When Sn (I4/mmm) is measured, the volume is 29.51 Å³/atom (diffraction). When bct elemental tin in I4/mmm, tetragonal is calculated with r²SCAN+rVV10, the cell volume per atom is 26.9 Å³ per atom. We ran r²SCAN+U on NpWO6 in P4 and found that its maximum magnetic moment on an individual atom is 1.02 μ_B, its magnetization is 0.00 T and its ferromagnetic stabilization energy relative to the lowest competing magnetic order is -13 meV per magnetic atom. We ran r²SCAN+rVV10 on HfSnGeS₄ in Pnma, orthorhombic and found that its bulk modulus B0 is 38 GPa. When Ba2CuWO6 in Cmc21 is calculated with r²SCAN+U, the shear modulus G is 54 GPa. When Pt2GeP2S in Pm is calculated with hybrid DFT (HSE06), the highest principal lattice thermal conductivity at 300 K from the Peierls–Boltzmann equation with the HSE06 hybrid functional is 70.45 W m-1 K-1. We ran r²SCAN, from the optical spectrum on LaSiI in P3̄m1, trigonal and found that its intraband plasma frequency is 3.66 eV. We ran DFT (r2SCAN) on the (0001) surface plane of Ca₃Zn₄ON₄ in R3̄m, rhombohedral and found that its surface energy σ is 0.92 J/m^2. When KN₃H in P1, triclinic is calculated with DFT (r2SCAN), the r2SCAN electronic dielectric constant is 2.14. When cubic boron monoarsenide in F4̄3m, cubic is calculated with G₀W₀@r²SCAN (with r²SCAN's spin-orbit coupling added), the theoretical G0W0+SOC direct band gap is 4.10 eV and the theoretical Eg,dir − Eg (G0W0+SOC) is 2.10 eV. Measurements on Na2MgSn (P63/mmc) find a volume of 27.85 Å³/atom (293 K, diffraction). When Na₂MgSn in P6₃/mmc, hexagonal is calculated with HSE06+D3, the cell volume per atom is 25.5 Å³ per atom. We ran r²SCAN, for the best-conducting or the mean polarisation on SrBiTiNbO₆ in F4̄3m, cubic and found that its lowest plasmon resonance energy (max-conductivity or avg. polarization) is 2.56 eV. When Ge₂SiAs in R3̄, rhombohedral is calculated with r²SCAN+D4, the formation energy from the elements is 0.00 eV per atom. We ran DFT (r2SCAN) on V₃CAs in Cmcm, orthorhombic and found that its magnetization M is 0.00 μB per atom. When NaTl₂ScF₆ in Fm3̄m, cubic is calculated with DFT (r2SCAN), the cell volume per atom is 15.8 Å³ per atom. We ran DFT (r2SCAN) on LiAg₃ in P6₃/mmc, hexagonal and found that its magnetization M is 0.00 μB per atom. We ran DFT (r2SCAN) on hexagonal YGaO₃ in P6₃cm, hexagonal and found that its calculated density is 5.58 g/cc, its signed distance to the hull of all other phases (positive above) is 38 meV/atom and its atomization energy per atom is 6.09 eV per atom.